| crystal | symmetry | case | method | remark | result | measured |
|---|---|---|---|---|---|---|
| WCrCN(112̄0) surface | P3m1 | 8.4 Å thick layer | DFT-PBEsol | - | nearest-neighbor distance averaged over all atoms 1.995 Å; film thickness t from the outermost nuclear positions 6.888 Å; min. internuclear distance 1.884 Å | - |
| MoGeSi | P4/mmm | - | DFT-PBEsol | - | ΔEf -0.4 eV/atom | - |
| ZnRu₅Nb₄ | P4/mmm | neutral Nb_{Ru} (next to 8 Nb and 6 Ru), 40-atom supercell | optB86b-vdW | - | electronic density of states near the Fermi level (within about 0.4 eV) 0.877 states/eV per atom | - |
| fluorite-type purple plague | - | Ni_{Au}, substitution level 1/8 | WC | doubtful: it includes the strain energy of another functional's geometry | substitution energy 0.0 eV | - |
| TiHf₂SiO₈ | I4̄m2 | Al_{Si}, substitution level 1/4 | r²SCAN+D3(BJ)-ATM | - | substitution energy 2.9 eV | - |
| MnSrF₆(112̄0) surface | R3̄m | 10.7 Å thick layer | DFT-PBEsol | - | EA 6.2 eV | - |
| Zn₂Ag₃Sc | P6₃/mmc | - | HSEsol | - | electronic density of states near the Fermi level (within about 0.4 eV) 0.394 states/eV per atom | - |
| Cu₂BaSb₂Se₆ | P1̄ | Bi_{Se} (next to 1 Cu and 2 Sb), substitution level 1/18 | DFT-HSE06 | doubtful: it includes the strain energy of another functional's geometry | substitution energy 1.7 eV | - |
| LuH₂Br | R3̄m | 2D form, 1 monolayer | rev-vdW-DF2 | doubtful: it includes the strain energy of another functional's geometry | ΔEf -1.2 eV/atom | - |
| Ti5Ru3 | - | (110) film, about 9 Å thick, with Mn for the outermost Ru | HISS | - | electronic density of states near the Fermi level (within about 0.2 eV) 0.574 states/eV per atom | - |
| ordered Ta₀.₇₅Nb₀.₂₅Se₀.₂₅S₂.₇₅ | Pm | - | MVS | - | electronic density of states near the Fermi level (within about 0.4 eV) 0.195 states/eV per atom | - |
| Ni₄LaSi₂(101) surface | I4/mcm | 12.8 Å thick layer | r²SCAN+rVV10 | - | surface energy per unit area 1.9 J m-2 | - |
| MgHgSe2 | P1 | Au substituting for Hg (site 2 of 2), 25% Au | optB88-vdW | - | total magnetization of the cell 1 μB; highest spin moment of any atom 0.252 μB | - |
| Pd₂Co₃Fe₅(101) surface | P4/mmm | 8.1 Å thick layer | DFT-PBEsol | - | electron work function 4.3 eV | - |
| Ag₄AuPd | C2/m | neutral Au_{Pd}, 36-atom supercell | DFT-PBEsol | - | electronic density of states near the Fermi level (within about 0.4 eV) 0.293 states/eV per atom | - |
| WV₂TiN₂(100) surface | Imm2 | 5.9 Å thick layer | r²SCAN+SOC | - | electronic density of states near the Fermi level (within about 0.2 eV) 0.895 states/eV per atom | - |
| ordered Sn₀.₂₅Ge₀.₇₅S₀.₅Te₀.₅ | Pm | Se_{S} (5-fold site), substitution level 1/8 | DFT-HSE06 | - | calculated largest spacing between adjacent energy levels near the Fermi level 0.720 eV; calculated electronic gap between occupied and empty levels 0.720 eV | - |
| ordered Mg₀.₄Zn₀.₆S₀.₆Te₀.₄(112̄0) surface | R3m | 8.2 Å thick layer | DFT-HSE06 | - | EA 3.1 eV | - |
| GeSi3C3Sn | C2 | P substituting for C (site 4 of 4), 1 in 12 | DFT-r2SCAN | - | substitution energy -0.5 eV | - |
| HfV3In2C2 | P3m1 | Ti substituting for V (site 3 of 3), 1 in 12 | HISS | - | electronic density of states near the Fermi level (within about 0.4 eV) 0.381 states/eV per atom | - |
| Cu₂NiRh | C2/m | - | DFT-PBEsol | without LO-TO splitting | highest optical phonon frequency at Γ 280 1/cm | - |
| In₃AgAuPtY₃ | P3 | neutral Ag_{In}, 27-site supercell, all Δμ = 0 relative to the elemental phases | DFT-HSE06 | doubtful: it includes the strain energy of another functional's geometry | E_f 0.7 eV | - |
| alpha-copper gallium oxide | - | Rh_{Cu}, dopant: Rh, 25% | DFT-PBEsol | - | calculated largest spacing between adjacent energy levels near the Fermi level 0.694 eV; calculated electronic gap between occupied and empty levels 0.000 eV | undoped CuGaO2 (R-3m): band gap = 2.55 eV (powder, optical absorption) |
| nickel carbodiimide (NiCN₂) | Cmcm | neutral V_{Ni}, 32-atom supercell | DFT-PBEsol | doubtful | total magnetization of the cell 0.453 μB; highest spin moment of any atom 0.958 μB | - |
| Sn₅AgSb₄(100) surface | I4/mmm | 12.0 Å thick layer | DFT-r2SCAN | - | nearest-neighbor distance averaged over all atoms 2.912 Å; film thickness t from the outermost nuclear positions 10.21 Å; min. internuclear distance 2.763 Å | - |
| CoCs₃H₆ | Fm3̄m | - | SevenNet-0+D3(BJ) (machine-learned potential) | without LO-TO splitting | highest optical phonon frequency at Γ 1767 1/cm | - |
| CdI2-type SiS2 | P-3m1 | Fe substituting for Si, 1 in 9 | r²SCAN+D3(BJ) | - | total magnetization of the cell 2 μB; highest spin moment of any atom 1.998 μB | - |
| HfTiNi2Si2 | R3m | - | DFT-PBEsol | - | hole effective mass (harmonic mean over directions) 0.939 m_e; shear modulus (VRH average) 96.29 GPa; Young's modulus (Voigt–Reuss–Hill average) 242.6 GPa; c11 299.3 GPa; c12 101.5 GPa | - |
| Au₂RhSc | P4/mmm | Zr_{Sc}, substitution level 1/8 | DFT-HSE06 | - | electronic density of states near the Fermi level (within about 0.4 eV) 0.181 states/eV per atom | - |
| Al₂AgZr₂(100) surface | P4/mbm | 16.6 Å thick layer | vdW-DF3-opt2 | - | electronic density of states near the Fermi level (within about 0.2 eV) 0.619 states/eV per atom | - |
| NaSrAs | F-43m | neutral Sr vacancy, 24-atom cell | DFT-r2SCAN | - | total magnetization of the cell 2 μB; highest spin moment of any atom 0.340 μB | - |
| In₃SeF₇ | - | Cl_{F} (site 1 of 3) in a sheet, substitution level 1/21 | r²SCAN+rVV10 | doubtful | EA 4.2 eV | - |